As measured, unstrained VC (NaCl type, Fm-3m) has a band gap of 0 eV (a metal, no gap). Calculations on rock-salt vanadium(IV) carbide (space group Fm-3m, no. 225) ((001) in-plane biaxial strain of +1.6%, no out-of-plane cell relaxation) with DFT (LDA) yield a computed bandgap of 0.00 eV.
Calculations on rhombohedral MnMoP3Ta (space group R3, no. 146) (fixed TaWMoP3 cell) with DFT-PBE yield a computed bandgap of 0.00 eV.
In experiments on unstrained TiO2 (rutile, P42/mnm), the band gap is 3.0 eV (direct). With GW (G0W0@LDA), we obtain for tetragonal TiO2 (titanium(IV) oxide) (space group P42/mnm, no. 136) (fixed SnO2 cell) a computed bandgap of 2.52 eV.
Measurements on unstrained BaS (Fm-3m) find a band gap of 3.78 eV. Calculations on B1 barium monosulfide (under uniaxial strain of +2% in the [001] direction, other dimensions fixed) with GW (G0W0@PBE) yield a computed bandgap of 3.43 eV.
Experiment gives CeGa2 (P6/mmm) a band gap of 0 eV (AlB2 type, a metal, no gap). With DFT-PBEsol, we obtain for hexagonal CeGa2 (space group P6/mmm, no. 191) a computed bandgap of 0.00 eV.
When In5P3As2 (alloy, F-43m) is measured, the band gap is 0.93 eV (film, 4 K, photoluminescence). Calculations on In5P3As2 (space group Imm2) with PBE0+D4 yield a computed bandgap of 1.59 eV.
Calculations on Ge (space group P43212) with DFT-r2SCAN yield a computed bandgap of 0.54 eV.
With DFT-PBEsol, we obtain for a nanosheet of MoTe2 (molybdenum(IV) telluride) (uniaxially strained in-plane by +3%, normal to a shortest lattice vector) a computed bandgap of 1.12 eV.
Calculations on triclinic AlIn3N6Sc2 (space group P1, no. 1) (at 2.5 gigapascals) with DFT-PBE yield a computed bandgap of 1.73 eV.
With revTPSS, we obtain for trigonal Si5Sn (space group P3m1, no. 156) (at 3 gigapascals) a computed bandgap of 0.00 eV.
With optB88-vdW, we obtain for trigonal MoTaW (space group P3m1, no. 156) a computed bandgap of 0.00 eV.
With DFT-r2SCAN, we obtain for trigonal AgCoSn2 (space group P-3m1, no. 164) a computed bandgap of 0.00 eV.
Calculations on orthorhombic NbSe8W3 (space group Pmm2, no. 25) (under uniaxial strain of -3% in the [100] direction, other dimensions fixed) with GFN1-xTB (tight binding) yield a computed bandgap of 0.00 eV.
With DFT-PBEsol, we obtain for NbRuCuAl (space group Pmmm) (+0.8% biaxial strain in the (001) plane) a computed bandgap of 0.00 eV.
Experimentally, unstrained PbSe (Fm-3m) has a band gap of 0.28 eV (direct). With DFT-HSE06, we obtain for rock-salt PbSe (space group Fm-3m) (-1.6% biaxial strain in the (001) plane) a computed bandgap of 0.77 eV.
Calculations on trigonal Ga3InSe4 (space group P3m1, no. 156) (uniaxially strained by +1.5% along [11-20]) with PBE0@PBE yield a computed bandgap of 1.77 eV.